First-principles data

crystal & symmetry & system & lab value & theory & remark & result \\
\hline
TiWIrCu & P4mm & - & - & GGA-PBEsol & - & ΔH$_f$ -0.1 eV/atom \\
WSiO$_4$ & I-4m2 & - & - & GGA-PBEsol & - & V/N 11 A^3/atom \\
SrTiO3 & P4mm & - & SrTiO3 (isometric, Pm-3m): density = 5.13 g/cm³ (single crystal) & GGA-PBEsol & - & length of lattice vector a 3.888 angstrom; lattice parameter c 3.903 angstrom; density ρ 5.163 g/cc; average nearest-neighbor distance ⟨d$_{NN}$⟩ 2.073 angstrom; minimum distance from Sr to its nearest neighbors 2.708 angstrom; longest Sr bond length in the first coordination shell 2.802 angstrom \\
B2 TiRh & - & - & - & LAK & - & density of states within about 0.2 eV of the Fermi energy 1.433 states/eV per atom; energy relative to the P-6m2 phase -282.1 meV per atom \\
Ge$_2$SbGaTe$_5$ & P3m1 & +2% biaxial strain in the (0001) plane & - & rev-vdW-DF2 & - & out-of-plane strain ε$_⊥$ for the (0001) orientation -2.404 % \\
RuMoSr$_2$Ba$_2$O$_8$ & Amm2, No. 38 & +1% biaxial strain in the (001) plane & - & GGA-PBE & - & longest Mo bond length in the first coordination shell 2.062 angstrom; out-of-plane strain ε$_⊥$ for the (001) orientation -0.667 % \\
Cu$_5$Zn & P-3m1 & -2.4% biaxial strain in the (11-20) plane & - & GGA-PBEsol & - & density of states within about 0.2 eV of the Fermi energy 0.293 states/eV per atom; ΔE vs. the undeformed cell 10.12 meV per atom; average of the two in-plane principal stresses (tension taken as positive) -5.792 GPa \\
Sc$_3$AlB$_2$N$_6$ & Amm2 & - & - & rev-vdW-DF2 & - & density ρ 3.257 g/cc; average nearest-neighbor distance ⟨d$_{NN}$⟩ 1.800 angstrom; length of lattice vector a 4.553 angstrom; b 3.103 angstrom; lattice parameter c 19.30 angstrom; average distance from the Sc site to its 3 nearest neighbors 1.981 angstrom \\
Pb$_2$ZrSnO$_6$ & P4/mmm & at 8 GPa & - & GGA-PBEsol & doubtful & orientationally averaged effective hole mass (harmonic average) 0.467 m_e \\
Rb$_3$TaSe$_4$ & I-42m & - & - & GGA-PBE & - & density ρ 3.333 g/cc; average nearest-neighbor distance ⟨d$_{NN}$⟩ 2.797 angstrom; length of lattice vector a 7.385 angstrom; lattice parameter c 13.77 angstrom; average distance from the Ta site to its 4 nearest neighbors 2.418 angstrom \\
LiCdSn & P63/mmc & on the lattice of LiMgSn & - & GGA-PBEsol & doubtful & density of states within about 0.2 eV of the Fermi energy 0.441 states/eV per atom \\
β-Si3N4 & P63/m & +3% biaxial strain in the (11-20) plane & - & LDA & - & orientationally averaged effective hole mass (harmonic average) 0.982 m_e \\
wurtzite CdTe & - & - & CdTe (F-43m): volume = 34.01 Å³/atom (diffraction) & SevenNet-l3i5+D3(BJ) (machine-learned potential) & - & V/N 35 A^3/atom \\
spinel FeCr$_2$S$_4$ & - & - & volume = 17.85 Å³/atom (diffraction) & PET-OMat-S (machine-learned potential) & - & V/N 18 A^3/atom \\
Tl$_2$Ga$_2$SeTe$_3$ & Fmm2 & - & - & GGA-PBEsol & - & V/N 29 A^3/atom \\
cubic CaRuO3 & Pm-3m & - & - & GGA-PBE & - & ΔH$_f$ -1.7 eV/atom \\
InBaF3 & Pm-3m & - & - & GGA-PBE & without LO-TO splitting & maximum zone-center phonon frequency (no LO-TO splitting) 192 cm⁻¹ \\
Sc$_2$BN$_3$ & C2/m & - & - & PET-OMAD-S (machine-learned potential) & - & V/N 10 A^3/atom \\
ZrRuN$_2$ & R-3m & +2% biaxial strain in the (0001) plane & - & PET-OMAD-S+D3(BJ) (machine-learned potential) & - & V/N 10 A^3/atom \\
HfSn$_2$GeO$_8$ & Cm & - & - & vdW-DF2 & doubtful & orientationally averaged effective hole mass (harmonic average) 6.668 m_e \\
CaSrTi$_2$O$_6$ & Amm2 & - & - & r²SCAN & - & V/N 12 A^3/atom \\
TiSeS & Imma & - & - & GGA-PBEsol & - & density of states within about 0.4 eV of the Fermi energy 0.269 states/eV per atom \\
Ge5Si7 & Cm & -0.5% biaxial strain in the (001) plane & - & Tersoff (force field) & - & V/N 21 A^3/atom \\
Ni & - & - & Debye temperature = 440 K (calorimetric, low-temperature limit) & r²SCAN & - & Debye temperature (elastic) 515.5 K \\